DFT results

Within HSE06@PBE, the cotunnite-type calcium difluoride (010) surface (thickness t = 7.3 Å) is found to have an ionisation energy of 9.8 eV. As measured, CaF2 (Fm-3m) has an ionisation energy of 11.96 eV (printed as work function, counted from valence band top).

Within HSE06+D3(BJ), the In$_{4}$AlP$_{3}$Sb$_{2}$ (010) surface in R3m (thickness t = 8.6 Å) is found to have an ionisation energy of 5.4 eV.

A free-standing 2D crystal of platinum(IV) selenide (PtSe$_{2}$) was studied in DFT-PBEsol, where its ionisation energy equals 5.7 eV.

Within rev-vdW-DF2, a sheet of 2H-WTe2 in P63/mmc (2 layers) is found to have an ionisation energy of 4.9 eV.

The (110) surface plane of gallium(III) phosphide (GaP) (thickness t = 7.8 Å) was studied in DFT-r2SCAN, where its ionisation energy equals 5.6 eV. In experiments on it, the ionisation energy is 6.01 eV ((110) face).

the beta-tin(IV) nitride (0001) surface in P6$_{3}$/m (thickness t = 8.6 Å) was studied in PBE+D3(BJ), where its ionisation energy equals 5.8 eV. In experiments on Sn3N4 (Fd-3m), the ionisation energy is 5.9 eV (film).

Within DFT-PBE, the Ga$_{2}$Al$_{3}$P$_{4}$As (11$\bar{2}$0) surface in R3m (thickness t = 5.9 Å) is found to have an ionisation energy of 5.5 eV.

the wurtzite carborundum (10$\bar{1}$0) surface (13.3 Å thick hydrogen-passivated film) was studied in DFT-HSE06, where its ionisation energy equals 5.5 eV.

Within DFT-PBEsol, a film with its surfaces parallel to the (0001) planes of aluminium nitride (AlN) (thickness ≈ 15 Å) is found to have an ionisation energy of 5.4 eV.

Within DFT-HSE06, a free-standing 2D crystal of GeSb$_{2}$Se$_{2}$Te$_{2}$ in Cm (1L) (remark: doubtful) is found to have an ionisation energy of 6.2 eV.

the ZrSiC$_{2}$ (11$\bar{2}$0) surface in R3m (thickness t = 9.9 Å) was studied in DFT (LDA), where its ionisation energy equals 3.9 eV.

A free-standing 2D crystal of indium(II) sulfide (InS) was studied in revPBE+D3(BJ), where its ionisation energy equals 6.3 eV.

The (11-20) surface of GeSi2 in P-3m1 (5.8 Å film, hydrogen-capped) was studied in DFT (LDA), where its ionisation energy equals 4.8 eV.

Within DFT (LDA), a neutral S antisite on the Zr site (SZr) in a sheet of zirconium(IV) sulfide (ZrS$_{2}$) (36-atom supercell) (remark: doubtful) is found to have an ionisation energy of 6.5 eV.

Within HSE06@PBE, the (100) surface of Lu2Si3N4O3 in P-421m (11.4 Å film) is found to have an ionisation energy of 5.6 eV.

the beta-pentalithium aluminate (010) surface (thickness t = 12.8 Å) was studied in DFT-PBEsol, where its ionisation energy equals 4.9 eV.

Within PBE0@PBE, a free-standing 2D crystal of Al$_{3}$GaTe$_{2}$SeS (remark: doubtful) is found to have an ionisation energy of 6.4 eV.

the GeSiO$_{4}$ (100) surface in Pmn2$_{1}$ (thickness t = 8.3 Å) was studied in DFT-r2SCAN, where its ionisation energy equals 7.2 eV.

A free-standing 2D crystal of CdH$_{2}$O$_{2}$ in P$\bar{3}$m1 (2 monolayers) was studied in optB88-vdW, where its ionisation energy equals 4.6 eV.

the Sc$_{2}$AlN$_{3}$ (100) surface in Cmc2$_{1}$ (thickness t = 5.3 Å) was studied in DFT-PBEsol, where its ionisation energy equals 2.9 eV.

Within DFT-HSE06, the Na$_{3}$In$_{2}$CoO$_{6}$ (010) surface in C2/m (thickness t = 14.1 Å) is found to have an ionisation energy of 5.6 eV.

Within HSE06@PBE, the o-hafnium dioxide (100) surface in Pca2$_{1}$ (thickness t = 10.4 Å) is found to have an ionisation energy of 8.4 eV.

the Ga$_{5}$P$_{2}$As$_{2}$Sb (11$\bar{2}$0) surface in R3m (thickness t = 4.1 Å) was studied in PBE+D3, where its ionisation energy equals 5.3 eV.

Within PBE+D3(BJ), a free-standing 2D crystal of BiSbSe$_{3}$ in R3m (1L) (remark: doubtful) is found to have an ionisation energy of 5.6 eV.

The (010) surface of Ba2LaNbO6 in C2/m (12.1 Å film) was studied in WC, where its ionisation energy equals 4.8 eV.

A free-standing 2D crystal of Bi$_{5}$SbTe$_{9}$ in Cm (2 monolayers) was studied in DFT (LDA), where its ionisation energy equals 5.3 eV.

Within DFT-PBEsol, the (11-20) surface of MgZnSe2 in R3m (6.1 Å film) is found to have an ionisation energy of 5.8 eV.

Within HSE06@PBE, the GeSiAs$_{2}$O (010) surface in Cc (thickness t = 12.7 Å) is found to have an ionisation energy of 5.5 eV.

Within r²SCAN+rVV10, a free-standing 2D crystal of boron nitride (BN) in P$\bar{6}$m2 (1L) is found to have an ionisation energy of 6.0 eV.

Within RPBE, the (0001) surface plane of low quartz (silicon dioxide) (thickness t = 11.0 Å) is found to have an ionisation energy of 8.3 eV. In experiments on SiO2 (amorphous), the ionisation energy is 9.4 eV.

Within PBE+D3(BJ), a free-standing 2D crystal of W$_{2}$S$_{3}$Te in Pmn2$_{1}$ (2 monolayers) (remark: doubtful) is found to have an ionisation energy of 4.0 eV.

A sheet of WMoSe4 in Pm (1 layer) was studied in r²SCAN+rVV10, where its ionisation energy equals 5.4 eV.